Simulation summary

hexagonal protactinium germanide PaGe in P6₃/mmc, #194 by r2SCAN => shear modulus 40 GPa, Young's modulus 105 GPa
tetragonal ZnLaPO in P4/nmm, #129, (103) facet by r2SCAN+rVV10 (remark: may be polar) => surface energy 1.13 J/m2
triclinic actinium cobalt gallium oxide Ac₄Co₃GaO₁₂ in P1̄, #2 by r2SCAN+U (remark: the magnetic order is undecided) => net moment 0.15 μB/atom
Ni2PtIn2Ga4 in P-3m1 by r2SCAN => net moment 0.00 μB/atom
monoclinic V₂OF₈ in Cc, #9 by r2SCAN+U+rVV10 => Young's modulus 40 GPa
trigonal zirconium mercury carbide Zr₄Hg₂C₃ in P3̄m1, #164 by r2SCAN => bulk modulus 140 GPa
monoclinic K₂CuV₂O₈ in P2₁, #4 by r2SCAN+U => energy of formation -1.93 eV/atom
tetragonal tungsten technetium zinc silicide W₉Tc₁₁Zn₃Si₃₇ in P4mm, #99, Hᵢ by r2SCAN => binding energy of one added H atom -1.03 eV, volume that one added H atom takes up 3.5 Å³, change of the cell's net moment with one H atom added 0.00 μB
tetragonal Sc-Cu compound Sc₃Cu₅ in P4/mmm, #123, (001) facet by PBEsol => surface energy 1.75 J/m2
monoclinic LiTlBa₂Mg₄W₂O₂₄P₄ in C2, #5 by r2SCAN+rVV10 => volume 12.3 Å³/atom
1T-GeI₂ by HSE06 => calculated least direct gap 2.61 eV; vs measured: band gap 2.59 eV (optical measurement)
orthorhombic copper niobium nitride CuNb₂₉N₅₀ in Amm2, #38 by r2SCAN => volume 12.9 Å³/atom
orthorhombic yttrium niobium oxide Y₃NbO₇ in C222₁, #20 by HSE06 => calculated band gap 4.42 eV
TaTe2 in R3m by r2SCAN+D4 => density 8.62 g/cm³, energy above competing phases 17 meV/atom; vs measured: TaTe2 (phase not stated): density 9.4 g/cm³ (monoclinic)
Dy7InI8Cl16 in P2 by optB86b-vdW (remark: 4f moments left out) => net moment 0.00 μB/atom
hexagonal HfPo₂ in P6₃mc, #186 by r2SCAN+D4 => exfoliation energy 14.7 meV/Å²